Compound; Space group; Case; experimental value; Theory; Result
normal spinel magnesium aluminate; -; -; a = 8.103 Å (spinel); hybrid DFT (HSE06); lattice constant a 8.077 angstrom
Pb5CdSe3Te3; Pmm2, No. 25; Pb-site Sb (site 3 of 5), 1 in 10; -; DFT (r2SCAN); "lattice constant a 4.376 angstrom; cell length b 6.284 angstrom; c lattice constant 13.49 angstrom; mean distance between the dopant and its 6 nearest neighbours 3.059 angstrom; ΔV/V (per-atom volumes) -1.160 %"
strontium aluminum niobate; Fm-3m, No. 225; Al-site Be, 1 in 4; -; DFT (r2SCAN); "lattice constant a 7.800 angstrom; mean distance between the dopant and its 6 nearest neighbours 1.983 angstrom; ΔV/V (per-atom volumes) 0.482 %"
Ca2LaZn2Ga2 intermetallic; R-3m, No. 166; -; -; DFT (r2SCAN); "lattice constant a 4.430 angstrom; c lattice constant 32.21 angstrom; theoretical density 4.454 g/cm³; nearest-neighbor distance averaged over all atoms 2.822 angstrom; closest atom–atom distance 2.558 angstrom"
molybdenum antimonide; Im-3m, No. 229; -; a = 9.591 Å (Ir3Ge7 type); DFT (r2SCAN); lattice constant a 9.620 angstrom
strontium scandium gallium oxide (Sr2ScGaO5); Cm, No. 8; -; -; DFT (r2SCAN); "lattice constant a 8.242 angstrom; cell length b 15.14 angstrom; c lattice constant 5.712 angstrom"
HfNb2Mo intermetallic; F-43m, No. 216; Hf-site Ta, 1 in 8; -; DFT (r2SCAN); "lattice constant a 6.603 angstrom; mean distance between the dopant and its 8 nearest neighbours 2.797 angstrom; ΔV/V (per-atom volumes) -0.459 %"
α-PbO2-type tin dioxide; -; -; "a = 4.714, b = 5.727, c = 5.214 Å (powder, X-ray diffraction, on the paper's own axes); SnO2 (P42/mnm): density 7 g/cm³ (288 to 298 K)"; hybrid DFT (HSE06); "lattice constant a 4.726 angstrom; cell length b 5.743 angstrom; c lattice constant 5.232 angstrom; theoretical density 7.050 g/cm³; nearest-neighbor distance averaged over all atoms 2.032 angstrom; average nearest-neighbor distance around Sn (CN = 6) 2.066 angstrom"
Rh4Ni intermetallic; I4/m, No. 87; -; -; DFT (r2SCAN); "lattice constant a 5.933 angstrom; c lattice constant 3.745 angstrom; theoretical density 11.85 g/cm³; nearest-neighbor distance averaged over all atoms 2.634 angstrom; average nearest-neighbor distance around Rh (CN = 12) 2.653 angstrom"
Ga5AlSn; P4/mmm; -; -; DFT (r2SCAN); "lattice constant a 4.066 angstrom; c lattice constant 8.324 angstrom"
In2GeSiO7; Cm; -; -; DFT (r2SCAN); "lattice constant a 6.657 angstrom; cell length b 8.730 angstrom; c lattice constant 4.829 angstrom"
Ca3Au2Zn9; C2/m; -; -; DFT (r2SCAN); "lattice constant a 13.90 angstrom; cell length b 8.939 angstrom; c lattice constant 4.356 angstrom"
Sr2CdAl7 intermetallic; P-4m2, No. 115; -; -; DFT (r2SCAN); "lattice constant a 4.446 angstrom; c lattice constant 11.40 angstrom; theoretical density 3.511 g/cm³; nearest-neighbor distance averaged over all atoms 2.807 angstrom; average nearest-neighbor distance around Cd (CN = 8) 2.933 angstrom"
vanadium iron germanide (V2Fe3Ge); P6_3/mmc, No. 194; -; -; DFT (r2SCAN); "lattice constant a 4.693 angstrom; c lattice constant 7.791 angstrom"
hafnium titanium aluminum carbide (HfTi5AlC3); R3m, No. 160; -; -; DFT (r2SCAN); "lattice constant a 3.068 angstrom; c lattice constant 50.51 angstrom"
In2AlAs2Sb; C2/m, No. 12; -; -; DFT (PBEsol); "lattice constant a 6.780 angstrom; cell length b 3.915 angstrom; c lattice constant 10.22 angstrom; theoretical density 6.465 g/cm³; nearest-neighbor distance averaged over all atoms 2.772 angstrom; average nearest-neighbor distance around Al (CN = 6) 2.657 angstrom"
HfSnS3Se; Imm2, No. 44; -; -; hybrid DFT (HSE06); "lattice constant a 7.344 angstrom; cell length b 7.491 angstrom; c lattice constant 10.69 angstrom; theoretical density 5.334 g/cm³; nearest-neighbor distance averaged over all atoms 2.571 angstrom; closest atom–atom distance 2.545 angstrom"
indium monosulfide; Pnnm, No. 58; In-site Te, 1 in 16; -; DFT (r2SCAN); "lattice constant a 4.614 angstrom; cell length b 10.72 angstrom; c lattice constant 4.057 angstrom; mean distance between the dopant and its 4 nearest neighbours 2.830 angstrom; ΔV/V (per-atom volumes) 1.032 %"
Ca6ZrSe8; I4/mmm; P substituting for Se (6-fold site), 1 in 16; -; DFT (r2SCAN); "lattice constant a 8.318 angstrom; c lattice constant 11.78 angstrom; mean distance between the dopant and its 6 nearest neighbours 2.905 angstrom; ΔV/V (per-atom volumes) -0.281 %"
ε-vanadyl phosphate; Cc, No. 9; P-site Ge, 1 in 4; -; DFT (r2SCAN); "lattice constant a 7.307 angstrom; cell length b 7.037 angstrom; c lattice constant 7.326 angstrom; mean distance between the dopant and its 4 nearest neighbours 1.742 angstrom; ΔV/V (per-atom volumes) 3.496 %"
GaAl5P3As3; Pm, No. 6; -; -; DFT (r2SCAN); "lattice constant a 6.820 angstrom; cell length b 3.941 angstrom; c lattice constant 9.650 angstrom"
Cu2ZnSiS2Te2; Fmm2, No. 42; -; -; DFT (r2SCAN); "lattice constant a 7.856 angstrom; cell length b 8.050 angstrom; c lattice constant 11.15 angstrom"
dibarium nitride; R-3m, No. 166; -; a = 4.029, c = 22.425 Å (293 K); DFT (PBEsol); "lattice constant a 3.950 angstrom; c lattice constant 22.49 angstrom; theoretical density 4.732 g/cm³; nearest-neighbor distance averaged over all atoms 2.723 angstrom; closest atom–atom distance 2.723 angstrom"
Hf3Cu intermetallic; P4/mmm, No. 123; -; -; DFT (r2SCAN); "lattice constant a 3.149 angstrom; c lattice constant 7.844 angstrom"
calcium bismuth antimonide (Ca3Bi2Sb); P6_3/mcm, No. 193; -; -; DFT (r2SCAN); "lattice constant a 8.369 angstrom; c lattice constant 6.754 angstrom; theoretical density 5.350 g/cm³; nearest-neighbor distance averaged over all atoms 3.232 angstrom; closest atom–atom distance 3.203 angstrom"
hexagonal tungsten disilicide; -; Si-site Re, 1 in 18; -; DFT (r2SCAN); "lattice constant a 4.633 angstrom; c lattice constant 6.563 angstrom; mean distance between the dopant and its 10 nearest neighbours 2.634 angstrom; ΔV/V (per-atom volumes) 1.685 %"
WTlOBr4; C2/m, No. 12; -; -; r2SCAN+rVV10; "lattice constant a 12.98 angstrom; cell length b 3.782 angstrom; c lattice constant 7.775 angstrom"
mitrofanovite Pt3Te4; -; Pt-site Ag (next to 3 Pt and 3 Te), 1 in 12; -; DFT (r2SCAN); "lattice constant a 4.023 angstrom; c lattice constant 36.98 angstrom; mean distance between the dopant and its 6 nearest neighbours 2.761 angstrom; ΔV/V (per-atom volumes) 0.787 %"
RuRhAl2 intermetallic; Fm-3m, No. 225; -; -; DFT (r2SCAN); "lattice constant a 5.952 angstrom; theoretical density 8.127 g/cm³; nearest-neighbor distance averaged over all atoms 2.577 angstrom; closest atom–atom distance 2.577 angstrom"
TaPd2 intermetallic; Immm, No. 71; -; a = 2.896, b = 3.79, c = 8.397 Å (diffraction, on the paper's own axes); DFT (r2SCAN); "lattice constant a 2.875 angstrom; cell length b 3.842 angstrom; c lattice constant 8.439 angstrom"
potassium strontium beryllium fluoride (K2SrBe2F8); R-3m, No. 166; -; -; DFT (r2SCAN); "lattice constant a 5.368 angstrom; c lattice constant 20.43 angstrom"
MgH4O2I2; C2/m, No. 12; I-site Te, 1 in 6; -; hybrid DFT (HSE06); "lattice constant a 10.12 angstrom; cell length b 9.168 angstrom; c lattice constant 4.102 angstrom; mean distance between the dopant and its 2 nearest neighbours 2.546 angstrom; ΔV/V (per-atom volumes) -1.614 %"